First-principles data

compound, space group, method, remark, formation energy [eV per atom], measured
HfTi5Te18, P1, r2SCAN+D3(BJ), -, -0.60, -
Cu3SbS4, Pmn21, DFT (PBEsol), -, -0.25, "Cu3SbS4 (I-42m): formation enthalpy -248 kJ/mol (powder, 298 K, EMF)"
InN₃Sc₂, "P4/nmm, no. 129", OFR2, doubtful: it includes the strain energy of another functional's geometry, -1.43, -
Mg2AlGa3O8, R-3m, DFT (PBEsol), -, -2.45, -
Hf₂MoZn₂, "Cmmm, no. 65", r2SCAN+SOC, doubtful: it includes the strain energy of another functional's geometry, -0.14, -
HfPt₁₆Zr, "C2/m, no. 12", DFT (PBEsol), -, -0.52, -
Co₂CuSc₄, "R3̄m, no. 166", HSE06 hybrid DFT, doubtful: it includes the strain energy of another functional's geometry, -0.09, -
Rb2PdSSe, Cm, AM05, doubtful: it includes the strain energy of another functional's geometry, -0.84, -
Fe3Co2, I4/mmm, MACE-MPA-0 (machine-learned potential), -, -0.05, -
Ba₃HgP₄Zn, "Cm, no. 8", r2SCAN meta-GGA, -, -0.93, -
Cu4Sn3Bi, Pmm2, MACE-MPA-0 (machine-learned potential), -, 0.02, -
CuHf₄Zn, "P4/mmm, no. 123", vdW-DF, doubtful: it includes the strain energy of another functional's geometry, -0.14, -